Computed values

[r2SCAN+rVV10] NbW3Se8 (#44), Fe replacing W (Fe_W) (site 1 of 2), 1 in 6: density of states within about 0.4 eV of the Fermi level = 0.100 states/eV per atom
[HSE12s] Mo2VSe5Te (#8), freestanding sheet, 1 layer: net moment = 0.11 μB per atom
[PBEsol+D3(BJ)] Ag2TeI6 (P-31m), sheet, 2 layers: electron affinity = 4.36 eV
[TM] BaAgSi (Immm), neutral Ba vacancy, 24-atom cell: density of states within about 0.4 eV of the Fermi level = 0.585 states/eV per atom
[r²SCAN] Ag4Mn3Te8 (#166), Al replacing Mn (Al_Mn), 1 in 6: substitution energy = -0.07 eV
[r2SCAN+rVV10] Li3SbNi2O6 (#12): volume = 9.2 Å³ per atom [lab value: volume = 9.40 Å³/atom (298 K, diffraction)]
[r²SCAN] Ga7AlSiAs7 (#1), far pair: shortest distance between the two Si atoms = 5.669 Å
[SOGGA] TaNb5P6 (#5), neutral H at an interstitial site (H_i), 36-atom cell: calculated gap between filled and empty levels = 0.000 eV
[PET-MAD-S 1.6 (machine-learned potential)] In2Ga2N3As (#8), neutral F at an interstitial site (F_i), 32-atom cell, from the pure elements: defect formation energy = -3.27 eV
[optB86b-vdW] BaWN3 (#1), C replacing N (C_N) (site 6 of 6), 16.7% C (remark: doubtful: the moment doesn't fit the electron count, so bands are partly filled on this k-mesh): net spin moment of the cell = 0.862 μB, largest spin moment on one atom = 0.120 μB
[HSE06] PdAuIn2 (Fm-3m), (110) surface, 4.7 Å film (remark: doubtful): density of states within about 0.2 eV of the Fermi level = 0.257 states/eV per atom
[LDA] (100) CaPdAgSi2 surface (#119), 4.2 Å film: work function = 3.61 eV
[HSE06] (110) Zr2Pd2AlSb surface (#122), 6.6 Å film (remark: doubtful): work function = 3.80 eV
[HSE06@PBE] potassium hexafluoroantimonate(V) (#225), (001) surface, 4.5 Å film: calculated smallest direct gap = 7.956 eV
[PBEsol] Ba2Cu2CoO2S2 (I4/mmm), neutral He interstitial, 36-atom cell, from the pure elements: defect formation energy = 1.83 eV
[HSE06] C40 CrSi2 (P6222), S substituting for Si, 1 in 18: calculated widest gap near the Fermi level = 0.649 eV [lab value: undoped CrSi2 (P6222): band gap = 0.3 eV (300 K)]
[r²SCAN] Sc5AuCu4 (#123): energy of formation = -0.40 eV per atom
[PBEsol] (100) GdOs2Si2 surface (#139), 8.3 Å film: work function = 4.49 eV
[HSE06] La2NiSn4 (Amm2), (010) surface, 11.3 Å film: density of states within about 0.2 eV of the Fermi level = 0.605 states/eV per atom
[MVS] Hf6CN2 (#162), neutral N monovacancy (V_N), 27-atom cell: density of states within about 0.4 eV of the Fermi level = 0.605 states/eV per atom
[MS1] HfSHBr (#160): hole mass (harmonic mean over directions) = 0.932 m_e
[r²SCAN] Ir4Rh2Co2Al7Ga (#12), close pair: shortest distance between the two Ga atoms = 2.938 Å
[r²SCAN] Ru5Sn7 (#107): density of states within about 0.4 eV of the Fermi level = 0.665 states/eV per atom
[r2SCAN+SOC] PdCu2Sn2 (P-6m2), (11-20) surface, 4.4 Å film: work function = 4.63 eV